Simulation summary

DFT (r2SCAN) predicts that TiZnBi (space group I4/mmm) has a lattice constant a of 4.212 Å, a lattice constant c of 13.82 Å, a density of 8.730 g/cm³ and a mean distance to the nearest neighbour of 2.837 Å. DFT (r2SCAN) predicts that Y2NiZn (space group No. 11) (-1.6% axial strain in the [001] direction) has a lattice constant a of 5.843 Å, a lattice constant b of 4.419 Å, a lattice constant c of 7.189 Å, a density of 5.838 g/cm³, a mean distance to the nearest neighbour of 2.757 Å and a shortest distance from Y to its first shell of neighbours of 2.730 Å. DFT (r2SCAN) predicts that Ba2IrScO6 (space group No. 139) has a lattice constant a of 5.775 Å, a lattice constant c of 8.163 Å, a density of 7.415 g/cm³ and a mean distance to the nearest neighbour of 2.175 Å. DFT (r2SCAN) predicts that Au3Mg (space group No. 139) (-1% axial strain in the [001] direction) has a lattice constant a of 4.114 Å, a lattice constant c of 8.173 Å, a density of 14.77 g/cm³, a mean distance to the nearest neighbour of 2.899 Å, a shortest distance from Mg to its first shell of neighbours of 2.899 Å and a longest distance from Mg to its first shell of neighbours of 2.909 Å. DFT (r2SCAN) predicts that Au2In2Sb (space group No. 156) (at 3 gigapascals) has a lattice constant a of 4.399 Å, a lattice constant c of 7.019 Å, a density of 10.52 g/cm³, a mean distance to the nearest neighbour of 2.802 Å, a shortest distance from Au to its first shell of neighbours of 2.717 Å and a longest distance from Au to its first shell of neighbours of 2.896 Å. DFT (PBEsol) gives Cr2Co3Ir3 (space group Fmmm) (+2.25% uniaxial strain along [100]) (remark: doubtful) a lattice constant a of 7.301 Å, a lattice constant b of 7.283 Å, a lattice constant c of 7.300 Å, a density of 14.67 g/cm³, a mean distance to the nearest neighbour of 2.578 Å and a shortest distance from Cr to its first shell of neighbours of 2.578 Å. As measured, Fe3Ge (Pm-3m) has a = 3.66 Å (cubic L1_2 (ε1)). DFT (PBEsol) predicts that L12 Fe3Ge has a lattice constant a of 3.584 Å, a density of 8.664 g/cm³, a mean distance to the nearest neighbour of 2.534 Å, a shortest distance from Ge to its first shell of neighbours of 2.534 Å and a longest distance from Ge to its first shell of neighbours of 2.534 Å. DFT (r2SCAN) gives V8Au (space group No. 139) a lattice constant a of 8.929 Å, a lattice constant c of 3.091 Å, a density of 8.146 g/cm³ and a mean distance to the nearest neighbour of 2.543 Å. DFT (PBEsol) gives MnFeCo2Ni (space group No. 42) (-2.4% (001) biaxial strain) a lattice constant a of 2.726 Å, a lattice constant b of 3.792 Å, a lattice constant c of 19.95 Å, a density of 9.253 g/cm³, a mean distance to the nearest neighbour of 2.335 Å and a shortest distance from Co to its first shell of neighbours of 2.335 Å. DFT (PBEsol) gives TiSn3S4Te4 (space group No. 5) a lattice constant a of 12.86 Å, a lattice constant b of 7.692 Å, a lattice constant c of 7.475 Å, a density of 5.440 g/cm³, a mean distance to the nearest neighbour of 2.610 Å and a β of the conventional cell of 120.6 °. DFT (PBEsol) predicts that ordered BeHg0.5Zn0.5Se0.5Te1.5 (space group No. 25) has a lattice constant a of 4.118 Å, a lattice constant b of 8.178 Å, a lattice constant c of 5.932 Å, a density of 6.197 g/cm³ and a mean distance to the nearest neighbour of 2.431 Å. DFT (PBEsol) predicts that ZnMoO3 (space group No. 161) has a lattice constant a of 5.273 Å, a lattice constant c of 13.20 Å, a density of 6.565 g/cm³ and a mean distance to the nearest neighbour of 1.961 Å. When Ta3N5 (Cmcm) is measured, a = 3.886, b = 10.212, c = 10.262 Å (diffraction, on the paper's own axes). When unstrained Ta3N5 (Cmcm) is measured, the density is 9.85 g/cm³. DFT (r2SCAN) gives orthorhombic tritantalum pentanitride (+0.5% (100) biaxial strain) a lattice constant a of 3.862 Å, a lattice constant b of 10.33 Å, a lattice constant c of 10.36 Å, a density of 9.850 g/cm³, a mean distance to the nearest neighbour of 2.000 Å and a shortest distance from N to its first shell of neighbours of 1.956 Å. r2SCAN+rVV10 gives GaAl3N3Sb (space group No. 156) a lattice constant a of 3.098 Å, a lattice constant c of 13.90 Å, a density of 4.520 g/cm³ and a mean distance to the nearest neighbour of 2.008 Å. DFT (r2SCAN) predicts that Y3GaSe4S2 (space group No. 1) has a lattice constant a of 6.654 Å, a lattice constant b of 8.745 Å, a lattice constant c of 8.820 Å, a density of 4.747 g/cm³, a mean distance to the nearest neighbour of 2.554 Å and a shortest distance from Ga to its first shell of neighbours of 2.286 Å. DFT (r2SCAN) gives Sc5Sb (space group Cmmm) (at 0.5 GPa) a lattice constant a of 4.439 Å, a lattice constant b of 14.09 Å, a lattice constant c of 4.478 Å, a density of 4.110 g/cm³ and a mean distance to the nearest neighbour of 3.144 Å. When AgInTe2 (I-42d) is measured, a = 6.42, c = 12.59 Å (chalcopyrite, 298 K) and the density is 6.12 g/cm³ (chalcopyrite, X-ray). hybrid DFT (HSE06) gives silver indium ditelluride (space group No. 122) a lattice constant a of 6.530 Å, a lattice constant c of 12.83 Å, a density of 5.801 g/cm³, a mean distance to the nearest neighbour of 2.811 Å, a shortest distance from Ag to its first shell of neighbours of 2.810 Å and a longest distance from Ag to its first shell of neighbours of 2.810 Å. Measurements on InSb (P63mc) find a = 4.571, c = 7.522 Å (nanostructure, X-ray diffraction). Measurements on InSb (cubic -43m, F-43m) find a density of 5770 kg/m³. DFT (r2SCAN) gives wurtzite InSb (space group P63mc) a lattice constant a of 4.624 Å, a lattice constant c of 7.610 Å, a density of 5.574 g/cm³, a mean distance to the nearest neighbour of 2.837 Å, a shortest distance from Sb to its first shell of neighbours of 2.837 Å and a longest distance from Sb to its first shell of neighbours of 2.847 Å. DFT (r2SCAN) predicts that Ti4NbMo3Fe4 (space group No. 10) (at 16 gigapascals) has a lattice constant a of 5.028 Å, a lattice constant b of 5.016 Å, a lattice constant c of 6.489 Å, a density of 8.072 g/cm³, a mean distance to the nearest neighbour of 2.493 Å and a shortest distance from Fe to its first shell of neighbours of 2.388 Å. DFT (r2SCAN) predicts that In5N2As2Sb (space group No. 160) has a lattice constant a of 4.034 Å, a lattice constant c of 51.22 Å, a density of 6.030 g/cm³, a mean distance to the nearest neighbour of 2.380 Å, a shortest distance from Sb to its first shell of neighbours of 2.756 Å and a longest distance from Sb to its first shell of neighbours of 2.834 Å. DFT (PBEsol) predicts that AuSn4InSb4 (space group P2) (at 6 GPa) has a lattice constant a of 6.448 Å, a lattice constant b of 6.329 Å, a lattice constant c of 6.446 Å, a density of 8.687 g/cm³, a mean distance to the nearest neighbour of 2.860 Å and a shortest distance from Au to its first shell of neighbours of 2.828 Å. DFT (r2SCAN) gives Pb3MgHg2Te6 (space group No. 65) (at 4 gigapascals) a lattice constant a of 6.193 Å, a lattice constant b of 18.24 Å, a lattice constant c of 6.203 Å, a density of 8.594 g/cm³, a mean distance to the nearest neighbour of 2.984 Å and a shortest distance from Te to its first shell of neighbours of 2.839 Å. r2SCAN+rVV10 gives Sc2STe2 (space group No. 166) a lattice constant a of 3.927 Å, a lattice constant c of 29.39 Å, a density of 4.787 g/cm³, a mean distance to the nearest neighbour of 2.786 Å, a shortest distance from S to its first shell of neighbours of 2.767 Å and a longest distance from S to its first shell of neighbours of 2.767 Å. hybrid DFT (HSE06) predicts that SnBi4S7 (space group No. 8) has a lattice constant a of 13.82 Å, a lattice constant b of 4.009 Å, a lattice constant c of 11.79 Å, a density of 6.149 g/cm³, a mean distance to the nearest neighbour of 2.705 Å and a β of the conventional cell of 102.9 °.